Computed values

Task: estimate the LDA result for Zn substituting for Al (next to 6 Al and 6 Ti) in TiAl2 in I41/amd (1 in 16).
Answer: density of states within about 0.4 eV of the Fermi level 0.450 states/eV per atom

Task: estimate the PW91 result for a neutral W vacancy in 2H-WS2 in P63/mmc (24-atom cell, S-rich) (remark: doubtful: it includes the strain energy of another functional's geometry).
Answer: formation energy 3.60 eV

Task: estimate the PET-OMat-S (machine-learned potential) result for neutral antisite As on the Sb sublattice (site 1 of 2) in ordered GaAs$_{0.25}$Sb$_{0.75}$ in Amm2 (32-atom cell, from the pure elements).
Answer: formation energy -0.32 eV

Q: What does PBEsol give for an Au dopant on a Cu site in tetragonal CuZr$_2$ (1 in 9)?
A: The lattice constant a is 3.199 Å, the lattice constant c is 11.12 Å, the mean distance from the doped site to its 12 nearest neighbours is 2.980 Å and the change in volume per atom is 1.250 %.

Task: estimate the PBEsol result for Hf2TiSiO8 in I-4m2.
Answer: volume 11.5 Å³ per atom

Task: estimate the MACE-MPA-0 (machine-learned potential) result for BaCaZnN2 in Cmcm.
Answer: formation energy -0.52 eV per atom

Task: estimate the PBE result for L10 NiPt.
Answer: magnetic moment 0.53 μB per atom
When Ni0.5Pt0.5 (alloy, Fm-3m) is measured, the saturation moment per atom is 0.22 μB (average moment per atom).

Task: estimate the PBE result for SnSeS (110) in Imma (10.6 Å film).
Answer: theoretical band gap 0.57 eV
Experiment gives SnSeS (alloy, P-3m1) a band gap of 1.59 eV (nanostructure, diffuse reflectance).

Q: What does AM05 give for Pb$_3$Se$_2$Te (010) in C2/c (13.2 Å film) (remark: doubtful: it includes the strain energy of another functional's geometry)?
A: The surface energy is 0.31 J/m².

Q: What does PW91 give for Ga substituting for Si (site 2 of 2) in MgZnSi2O6 in R3 (25% Ga)?
A: The net spin moment of the cell is 1 μB and the largest spin moment on one atom is 0.091 μB.

Task: estimate the PBE+D3(BJ) result for an isolated sheet of ordered GaSe$_{0.5}$S$_{0.5}$ in P$\bar{3}$m1 (2 layers).
Answer: cleavage energy 0.32 J/m²

Q: What does MS2 give for WMoIrCo$_2$Cu$_3$ in Pm?
A: The density of states within about 0.4 eV of the Fermi level is 0.843 states/eV per atom.